First-principles data

As measured, KH (Fm-3m) has a formation enthalpy of -13.819 kcal/mol (298 K, reaction calorimetry with water).
Q: What does BEEF-vdW, with its ensemble's spread give for rock-salt KH?
A: The ΔEf is -0.3 eV per atom.

In experiments on SiC (F-43m), the volume is 10.35 Å³/atom (diffraction).
Task: estimate the r2SCAN+D4 result for zinc-blende SiC.
Answer: volume 10 A^3/atom